Formula & Space group & experiment & Functional & Volume per atom [Å^3/atom] \\
\hline
KHBr$_{2}$ & I4/mcm, #140 & - & LAK & 26.9 \\
Rh$_{4}$TiIn$_{3}$ & P4/mmm, #123 & - & PBEsol & 15.7 \\
Au$_{2}$Ag$_{4}$Y$_{4}$CaSr & Imm2, #44 & - & HISS & 25.1 \\
InIr$_{2}$Mg & P4/mmm, #123 & - & PBEsol & 15.6 \\
AuV & P2/m, #10 & - & SevenNet-l3i5 (machine-learned potential) & 15.8 \\
Zn$_{4}$Li$_{4}$As$_{3}$P & Cm, #8 & - & vdW-DF2 & 18.6 \\
IrSrO$_{6}$I & P312, #149 & - & PBEsol & 14.3 \\
beta-Ti3Au & Pm-3n & volume 16.54 Å³/atom (diffraction) & r²SCAN & 16.4 \\